[PBEsol] In6PAs4Sb (P3m1): lowest optical phonon frequency at Γ (imaginary shown as negative) = 24.85 1/cm
[PBEsol] indium antimonide-IV (Cmcm), +1.2% uniaxial strain along [001]: volume = 27.2 Å³/atom; vs measured: unstrained InSb (F-43m): volume = 34.12 Å³/atom (diffraction)
[r2SCAN] Be2Zn2TeS3 (Pm): total (electronic + ionic) dielectric constant = 8.6
[HSE06] GaAl3N4 (Amm2), -1% uniaxial strain along [100]: computed min. direct gap = 4.479 eV; vs measured: Al0.75Ga0.25N (alloy, wurtzite, P63mc): band gap = 5.25 eV (film, 300 K, deep-UV photoluminescence)
[PBEsol] Mg3CdZn2S6 (P3m1) (remark: without LO-TO splitting): top zone-centre optical mode = 398 1/cm
[PET-MAD-S 1.6 (machine-learned potential)] Ti2WMoC4 (P2/m): lowest optical phonon frequency at Γ (imaginary shown as negative) = -150.7 1/cm
[WC] Hf3ZrAl2 (P-3m1): electronic density of states near the Fermi level (within about 0.2 eV) = 0.907 states/eV per atom
[r2SCAN] LaCdGa2Al (I-4m2): formation energy per atom = -0.52 eV per atom